Computed values

cubic intermetallic LiCdPtSn (F-43m) was studied in DFT-PBEsol, where its volume equals 17.2 Å³ per atom.

zinc-blende HgSe (F-43m) was studied in DFT-r2SCAN, where its volume equals 29.7 Å³ per atom. In the lab, it shows a volume of 28.07 Å³/atom (diffraction).

orthorhombic MgGeN₂ was studied in DFT-PBEsol, where its volume equals 11.8 Å³ per atom.

trigonal GeBi₄Te₇ (P-3m1) (-0.5% uniaxial strain along [0001]) was studied in rev-vdW-DF2, where its volume equals 33.3 Å³ per atom.

rhombohedral iron oxide (Fe₇O₈) (R-3m) (-4.5% uniaxial strain along [0001]) was studied in DFT-PBEsol, where its volume equals 9.8 Å³ per atom.

Within DFT-PBEsol, Mg2CdHg3O6 (R3) (+1% biaxial strain in the (0001) plane) is found to have a volume of 15.2 Å³ per atom.

trigonal Mg₃Sb₂ was studied in optB86b-vdW, where its volume equals 26.2 Å³ per atom. Experimentally, it has a volume of 26.18 Å³/atom (diffraction).

Within DFT-PBE, rhombohedral Hg₂Cd₂SeTe₃ (R3m) is found to have a volume of 34.9 Å³ per atom.

Within PET-OMAD-S (machine-learned potential), rhombohedral indium scandium aluminum oxide (InSc₂AlO₆) (R3) (+0.5% biaxial strain in the (0001) plane) is found to have a volume of 11.0 Å³ per atom.

C15 ZrZn2 (Fd-3m) (-3% uniaxial strain along [001]) was studied in DFT-PBEsol, where its volume equals 15.8 Å³ per atom. In experiments on unstrained ZrZn2 (Fd-3m), the volume is 16.86 Å³/atom (diffraction).

MgSnO2 (P4mm) was studied in MACE-MPA-0+D3(BJ) (machine-learned potential), where its volume equals 17.1 Å³ per atom.

Li2Ca4HgCd (R-3m) was studied in PBE+D3, where its volume equals 27.5 Å³ per atom.